Simulation summary

[LDA] alpha-Na2MoO4, under biaxial strain of +2% in the (001) plane: theoretical direct gap E_g,dir = 4.348 eV; vs measured: unstrained Na2MoO4 (Fd-3m): optical gap = 4.57 eV (absorption edge from [F(R)hv]^2 plot, UV-Vis diffuse reflectance)
[LDA] monoclinic HgZn3Te4 (space group Cm, no. 8): theoretical direct gap E_g,dir = 0.512 eV
[PBE+D3(BJ)] trigonal AlBN2 (space group P-3m1, no. 164), under 1 GPa pressure: theoretical direct gap E_g,dir = 1.979 eV
[GFN1-xTB (tight binding)] tetragonal SnSi4Ge5 (space group I-4, no. 82), +1.6% uniaxial deformation along [001], cell otherwise fixed: theoretical direct gap E_g,dir = 0.854 eV
[HSE06@PBE] willemite-II Si3N4 (space group I-43d): theoretical direct gap E_g,dir = 5.738 eV; vs measured: Si3N4 (Fd-3m): band gap = 5.05 eV
[GGA-PBEsol] trigonal CsLiSO (space group P3m1, no. 156): theoretical direct gap E_g,dir = 0.981 eV
[SCAN] cubic SrTiO3 (space group Pm-3m), +1% uniaxial strain along [111]: theoretical direct gap E_g,dir = 2.715 eV; vs measured: unstrained SrTiO3 (cubic perovskite, Pm-3m): smallest direct gap = 3.75 eV (Γ-Γ)
[HSE06@PBE] MgZnO2 (space group P3m1): theoretical direct gap E_g,dir = 3.588 eV; vs measured: MgZnO2 (alloy, P63mc): band gap = 4.5 eV (film)